ordered In$_{0.5}$Al$_{0.5}$As$_{0.5}$Sb$_{0.5}$ (space group Pmm2, #25), ε_[001] = +3.6%, uniaxial; PBEsol; cell parameter a 4.249 Å; b 4.294 Å; c 6.326 Å; calculated density 4.871 g/cm^3; average nearest-neighbor distance ⟨d$_{NN}$⟩ 2.594 Å; minimum first-shell distance around In 2.664 Å
TaVNb2O10 (space group Cm); r2SCAN; cell parameter a 7.659 Å; b 7.490 Å; c 6.703 Å; calculated density 5.161 g/cm^3; average nearest-neighbor distance ⟨d$_{NN}$⟩ 1.844 Å; β (conventional cell) 104.8 deg
ε-CoSi, at 2 GPa; r2SCAN; cell parameter a 4.371 Å; calculated density 6.919 g/cm^3; average nearest-neighbor distance ⟨d$_{NN}$⟩ 2.289 Å; minimum first-shell distance around Co 2.289 Å; maximum first-shell Co–neighbour separation r$_{max}$ 2.690 Å; relative volume change -0.792 %; vs observed: CoSi (B20, P213) at ambient pressure: a = 4.444 Å, density = 6.5 g/cm³
Ag$_{2}$CoCrO$_{4}$ (space group C2/m, #12); PBE+U; cell parameter a 24.28 Å; b 2.927 Å; c 5.135 Å; β (conventional cell) 96.90 deg
ordered Sn$_{0.25}$Si$_{0.75}$O$_{2}$ (space group C2/m, #12), ε_[010] = -1%, uniaxial; PBE; cell parameter a 8.699 Å; b 5.649 Å; c 4.417 Å; calculated density 5.066 g/cm^3; average nearest-neighbor distance ⟨d$_{NN}$⟩ 1.808 Å; minimum first-shell distance around Sn 2.007 Å
BaSnO$_{2}$S (space group P4/mmm, #123), at 3 GPa; PBEsol; cell parameter a 4.192 Å; c 4.903 Å; calculated density 6.170 g/cm^3; average nearest-neighbor distance ⟨d$_{NN}$⟩ 2.341 Å; ⟨d⟩ from the Ba site to its 12 NNs 3.138 Å
SnAsSe$_{3}$, freestanding sheet; PBEsol; cell parameter a 6.846 Å; average nearest-neighbor distance ⟨d$_{NN}$⟩ 2.487 Å; thickness d from the bottommost to the topmost atom 3.523 Å; minimum first-shell distance around Se 2.383 Å; maximum first-shell Se–neighbour separation r$_{max}$ 2.383 Å
TiMoAlC (space group P-3m1, #164), +1% biaxial strain parallel to (0001); PBEsol; cell parameter a 3.051 Å; c 13.36 Å; calculated density 5.639 g/cm^3; average nearest-neighbor distance ⟨d$_{NN}$⟩ 2.268 Å; minimum first-shell distance around Ti 2.097 Å; maximum first-shell Ti–neighbour separation r$_{max}$ 2.097 Å
ordered AlAs$_{0.25}$Sb$_{0.75}$ (space group Cmmm, #65), at 6 GPa; r2SCAN; cell parameter a 6.778 Å; b 13.57 Å; c 3.358 Å; calculated density 5.892 g/cm^3; average nearest-neighbor distance ⟨d$_{NN}$⟩ 2.816 Å; minimum first-shell distance around Al 2.694 Å
TiSiO$_{4}$ (space group C2, #5); r2SCAN; cell parameter a 9.140 Å; b 5.084 Å; c 9.051 Å; calculated density 2.213 g/cm^3; average nearest-neighbor distance ⟨d$_{NN}$⟩ 1.693 Å; β (conventional cell) 92.94 deg
ZrHfSiO$_{6}$ (space group P2, #3), ε_[010] = +1.5%, uniaxial; PBEsol; cell parameter a 5.667 Å; b 6.481 Å; c 5.698 Å; calculated density 3.507 g/cm^3; average nearest-neighbor distance ⟨d$_{NN}$⟩ 1.768 Å; minimum first-shell distance around Si 1.631 Å
AlSb (space group Pmmn, #59), -1.6% biaxial strain parallel to (100); PBE; cell parameter a 4.110 Å; b 5.593 Å; c 4.070 Å; calculated density 5.280 g/cm^3; average nearest-neighbor distance ⟨d$_{NN}$⟩ 2.844 Å; minimum first-shell distance around Al 2.844 Å; vs observed: unstrained AlSb (zinc blende, F-43m): density = 4.2775 g/cm³ (300 K, X-ray density)
Ba$_{3}$ZrTi$_{2}$O$_{9}$ (space group Amm2, #38), -1% biaxial strain parallel to (001); r2SCAN; cell parameter a 4.039 Å; b 5.690 Å; c 17.34 Å; calculated density 6.189 g/cm^3; average nearest-neighbor distance ⟨d$_{NN}$⟩ 2.139 Å; minimum first-shell distance around Ti 1.904 Å
Ge$_{2}$Ga$_{2}$O$_{5}$ (space group P-3m1, #164); rev-vdW-DF2; cell parameter a 3.104 Å; c 12.83 Å; calculated density 5.660 g/cm^3; average nearest-neighbor distance ⟨d$_{NN}$⟩ 2.133 Å; minimum first-shell distance around O 1.922 Å; maximum first-shell O–neighbour separation r$_{max}$ 2.342 Å
In3Cu5O4 (space group Cm); PBEsol; cell parameter a 5.908 Å; b 6.165 Å; c 10.24 Å; calculated density 6.467 g/cm^3; average nearest-neighbor distance ⟨d$_{NN}$⟩ 1.916 Å; β (conventional cell) 90.65 deg
ordered Sr$_{0.5}$Ca$_{0.5}$SnO$_{3}$ (space group Fm-3m, #225), at 2.5 GPa; r2SCAN; cell parameter a 8.053 Å; calculated density 5.865 g/cm^3; average nearest-neighbor distance ⟨d$_{NN}$⟩ 2.180 Å; minimum first-shell distance around Ca 2.847 Å; maximum first-shell Ca–neighbour separation r$_{max}$ 2.847 Å; relative volume change -1.421 %
MgZnGeO$_{4}$ (space group I2$_{1}$2$_{1}$2$_{1}$, #24), ε_[010] = +2.4%, uniaxial; PBE; cell parameter a 6.733 Å; b 7.310 Å; c 7.188 Å; calculated density 4.249 g/cm^3; average nearest-neighbor distance ⟨d$_{NN}$⟩ 1.842 Å; minimum first-shell distance around Mg 1.983 Å
Ag (space group Fm-3m), at 9 GPa; PBEsol; cell parameter a 3.968 Å; calculated density 11.47 g/cm^3; average nearest-neighbor distance ⟨d$_{NN}$⟩ 2.806 Å; minimum first-shell distance around Ag 2.806 Å; maximum first-shell Ag–neighbour separation r$_{max}$ 2.806 Å; relative volume change -6.135 %; vs observed: Ag (Fm-3m) at ambient pressure: a = 4.08 Å (photographic X-ray diffraction); Ag (cubic close-packed, Fm-3m) at ambient pressure: density = 10.5 g/cm³
HoFe6Ga6 (space group Immm, #71); PBE; cell parameter a 5.023 Å; b 8.497 Å; c 8.649 Å
ordered Ga$_{0.2}$Al$_{0.8}$P$_{0.6}$As$_{0.4}$ (space group Imm2, #44), +2% biaxial strain parallel to (001); PBE; cell parameter a 4.037 Å; b 20.17 Å; c 5.489 Å; calculated density 3.124 g/cm^3; average nearest-neighbor distance ⟨d$_{NN}$⟩ 2.419 Å; minimum first-shell distance around P 2.402 Å
CuGaS$_{2}$ (space group P4/mmm, #123), ε_[001] = +2%, uniaxial; PBEsol; cell parameter a 3.513 Å; c 5.009 Å; calculated density 5.302 g/cm^3; average nearest-neighbor distance ⟨d$_{NN}$⟩ 2.484 Å; minimum first-shell distance around Ga 2.484 Å; maximum first-shell Ga–neighbour separation r$_{max}$ 2.504 Å; vs observed: unstrained CuGaS2 (I-42d): density = 4.369 g/cm³ (single crystal)
MnRhNiSn (space group F-43m, #216), at 15 GPa; PBEsol; cell parameter a 5.963 Å; calculated density 10.50 g/cm^3; average nearest-neighbor distance ⟨d$_{NN}$⟩ 2.582 Å; minimum first-shell distance around Sn 2.582 Å; maximum first-shell Sn–neighbour separation r$_{max}$ 2.582 Å; relative volume change -6.854 %
Ge$_{2}$InGaTe$_{5}$ (space group P3m1, #156), at 3 GPa; rVV10; cell parameter a 4.198 Å; c 16.34 Å; calculated density 6.447 g/cm^3; average nearest-neighbor distance ⟨d$_{NN}$⟩ 2.891 Å
NdFeSi (space group P4/nmm, #129), -3% biaxial strain parallel to (001); PBE; cell parameter a 3.946 Å; c 7.090 Å; calculated density 6.864 g/cm^3; average nearest-neighbor distance ⟨d$_{NN}$⟩ 2.524 Å; minimum first-shell distance around Nd 2.981 Å; maximum first-shell Nd–neighbour separation r$_{max}$ 3.409 Å; vs observed: unstrained NdFeSi (PbFCl type, P4/nmm): a = 4.057, c = 6.893 Å